DFT results

In experiments on MgO (phase not stated), the band gap is 7.8 eV (bulk value, approximate). wurtzite MgO (P63mc, no. 186) was studied in GW (G0W0 from PBE), where its calculated VBM–CBM gap equals 5.56 eV.
Within HSE06@PBE, Al2AsSb (R3m, no. 160) (ε_biax = +2.4% in the (10-10) plane, all other strains zero) is found to have a calculated VBM–CBM gap of 0.66 eV.
CoTe (P63/mmc) (on the lattice of CrTe) was studied in PBEsol, where its calculated VBM–CBM gap equals 0.00 eV.
K4CdP2 (R-3m) (-0.8% uniaxial strain along [11-20]) was studied in r2SCAN, where its calculated VBM–CBM gap equals 1.16 eV.
Mg3Ni3As4 (P-43m) was studied in PBEsol, where its calculated VBM–CBM gap equals 0.00 eV.
Within vdW-DF-cx, Ba4Zr3SnO12 (P4/mmm) (+1% biaxial strain in the (001) plane) is found to have a calculated VBM–CBM gap of 2.61 eV.
Within PBE0, ZnCd2Te3 (Imm2, no. 44) (+1.5% [001] uniaxial strain) is found to have a calculated VBM–CBM gap of 2.32 eV.
Within PBEsol, NbTaTiC3 (P-3m1, no. 164) (at a pressure of 8 GPa) is found to have a calculated VBM–CBM gap of 0.00 eV.
Within PBE0, AlGa7P6Sb2 (Pm, no. 6) is found to have a calculated VBM–CBM gap of 1.57 eV.
Within PBE, Zr4HfN5 (R-3m, no. 166) is found to have a calculated VBM–CBM gap of 0.00 eV.
Mo2SSe3 (P3m1, no. 156) (ε_biax = +3% in the (0001) plane, all other strains zero) was studied in GLLB-SC, where its calculated VBM–CBM gap equals 0.62 eV.
Within PBE, HfSi5N8 (Pm) (on the lattice of GeSi5N8) is found to have a calculated VBM–CBM gap of 3.15 eV.
MnGeS2 (C2/m, no. 12) (-0.5% (001) biaxial strain) was studied in WC (remark: doubtful: the gap is so narrow that the bands may be crossed or inverted), where its calculated VBM–CBM gap equals 0.12 eV.
Within GW (G0W0 from PBEsol), WMoO6 (P4mm, no. 99) (+2.4% (110) biaxial strain) (remark: doubtful: the cells may differ in a second way, such as a distortion that only some of them made, so their differences needn't come from the stated change) is found to have a calculated VBM–CBM gap of 1.20 eV.
Within PBEsol, La2Zr2O7 (Fd-3m) (-2.4% uniaxial strain along [001], other dimensions held) is found to have a calculated VBM–CBM gap of 3.72 eV.
Ge3NbO8 (P-4m2, no. 115) was studied in PBE, where its calculated VBM–CBM gap equals 0.00 eV.
cubic double perovskite MoMnSr2O6 was studied in LDA+U (remark: doubtful: so small a gap may close between the k-points), where its calculated VBM–CBM gap equals 0.08 eV.
Within LDA, InAlPSb (Pm) (remark: doubtful: the gap is so narrow that the bands may be crossed or inverted) is found to have a calculated VBM–CBM gap of 0.14 eV.
Within r2SCANh, YScAlN3 (P3m1) is found to have a calculated VBM–CBM gap of 1.33 eV.
Experimentally, unstrained ZnS (6H, P63mc) has a band gap of 3.84 eV. Within PBE, 6H-ZnS (P63mc, no. 186) (ε_biax = +1.6% in the (0001) plane, all other strains zero) is found to have a calculated VBM–CBM gap of 2.08 eV.
Within PBEsol, Ga6P2As3Sb (Cm, no. 8) (+6.75% shear deformation between [100] and [010]) (remark: doubtful: the gap is so narrow that the bands may be crossed or inverted) is found to have a calculated VBM–CBM gap of 0.11 eV.
MoWC2O2 (Cm, no. 8) (+2% [010] uniaxial strain) was studied in LDA, where its calculated VBM–CBM gap equals 0.00 eV.
In experiments on In0.5Ga1.5O3 (alloy, monoclinic beta-Ga2O3 type (dominant), C2/m), the band gap is 4.55 eV (film). Ga3InO6 (R3, no. 146) was studied in HSE06@PBE, where its calculated VBM–CBM gap equals 3.77 eV.
Experimentally, GaAgS2 (I-42d) has a band gap of 2.64 eV (chalcopyrite). Within revPBE, tetragonal GaAgS2 is found to have a calculated VBM–CBM gap of 1.01 eV.
Cu4ICl3 (P-43m, no. 215) (-2% (111) biaxial strain) was studied in r2SCAN, where its calculated VBM–CBM gap equals 1.04 eV.
Measurements on unstrained SnO2 (P42/mnm) find a band gap of 3.59 eV. Within HSE06@PBE, anatase-type SnO2 (-3% (100) biaxial strain) is found to have a calculated VBM–CBM gap of 3.65 eV.
Within HSE06@PBE, W2ZnCdO8 (P2, no. 3) (-1.5% (010) biaxial strain) is found to have a calculated VBM–CBM gap of 4.64 eV.
Ni3CoFe2Mn2 (P4mm, no. 99) (at a pressure of 5 GPa) was studied in WC, where its calculated VBM–CBM gap equals 0.00 eV.
Within revTPSS, CdMgGe2P4 (I-4, no. 82) is found to have a calculated VBM–CBM gap of 1.50 eV.
A free-standing 2D crystal of Mo3TiSe4Te4 (at the lattice parameters of Hf3TiSe4Te4) was studied in PBE+SOC, where its calculated VBM–CBM gap equals 0.00 eV.
As measured, In0.75Ga0.25P (P63mc) has a band gap of 1.6 eV (nanostructure, 10 K, photoluminescence assigned to band-to-band emission). GaIn3P4 (I422, no. 97) (at a pressure of 0.5 GPa) was studied in r2SCAN, where its calculated VBM–CBM gap equals 0.00 eV.
Within GW (G0W0 from PBE), Sc2YInN4 (Pmm2) is found to have a calculated VBM–CBM gap of 1.47 eV.